Computed values

monoclinic Li4ScSeBr5 (C2/m, no. 12)
functional: r2SCAN meta-GGA
average volume per atom: 22.8 Å³ per atom

KLi2Zn2Si2 (R-3m)
functional: r2SCAN meta-GGA
average volume per atom: 20.3 Å³ per atom

Nb3AsSe3 (P63/m)
functional: r2SCAN meta-GGA
average volume per atom: 21.8 Å³ per atom

monoclinic BaSrPb (P21/m, no. 11)
functional: r²SCAN+rVV10
average volume per atom: 41.2 Å³ per atom

AlSnF5 (P4)
functional: r2SCAN meta-GGA
average volume per atom: 14.1 Å³ per atom

NaRa(CO3)F (P-6)
functional: r2SCAN meta-GGA
average volume per atom: 15.0 Å³ per atom

trigonal LiTe2 (P-3m1, no. 164)
functional: r²SCAN+rVV10
average volume per atom: 25.6 Å³ per atom

orthorhombic Zr4PdZn (Cmmm, no. 65)
functional: DFT (PBE)
average volume per atom: 20.4 Å³ per atom

orthorhombic Ge2SiC3 (Cmc21, no. 36)
functional: r2SCAN meta-GGA
average volume per atom: 11.4 Å³ per atom

monoclinic ordered ZnBr3.5Cl0.5 (C2/c, no. 15)
functional: r²SCAN+rVV10
average volume per atom: 31.1 Å³ per atom

hexagonal LiLa3Bi5 (P63/mcm, no. 193)
functional: DFT-LDA
average volume per atom: 28.2 Å³ per atom

IrBeSi (Pnma)
functional: r2SCAN meta-GGA
average volume per atom: 12.0 Å³ per atom

As2TeS2 (P21/c)
functional: r²SCAN+rVV10
average volume per atom: 25.9 Å³ per atom

hexagonal UFe3B2 (P6/mmm, no. 191)
functional: r2SCAN meta-GGA
average volume per atom: 10.9 Å³ per atom
experiment: volume 11.04 Å³/atom (diffraction)

RuP3 (Pnma)
functional: r2SCAN meta-GGA
average volume per atom: 15.6 Å³ per atom

tetragonal LaRu2Al2B (P4/mmm, no. 123)
functional: r2SCAN meta-GGA
average volume per atom: 16.8 Å³ per atom
experiment: volume 16.73 Å³/atom (295 K, diffraction)

α-HgI2
functional: r²SCAN+D4
average volume per atom: 41.3 Å³ per atom
experiment: volume 39.46 Å³/atom (diffraction)

rhombohedral BN (R3m, no. 160)
functional: HSE06 hybrid DFT
average volume per atom: 10.9 Å³ per atom
experiment: BN (F-43m): volume 5.91 Å³/atom (diffraction)

HfNBr (Pmmn)
functional: r²SCAN+D4
average volume per atom: 21.4 Å³ per atom
experiment: volume 21.12 Å³/atom (diffraction)

rhombohedral PbGeF6 (R-3m, no. 166)
functional: r²SCAN+rVV10
average volume per atom: 12.5 Å³ per atom

orthorhombic NaCa2ScO4 (Cmmm, no. 65)
functional: r²SCAN+rVV10
average volume per atom: 12.7 Å³ per atom

tetragonal Ti2Ni2In (P4/mbm, no. 127)
functional: r²SCAN+rVV10
average volume per atom: 14.6 Å³ per atom

rhombohedral Na3CoH6 (R-3, no. 148)
functional: r2SCAN meta-GGA
average volume per atom: 9.8 Å³ per atom

monoclinic LiP (P21/c, no. 14)
functional: r2SCAN meta-GGA
average volume per atom: 15.7 Å³ per atom
experiment: volume 15.58 Å³/atom (diffraction)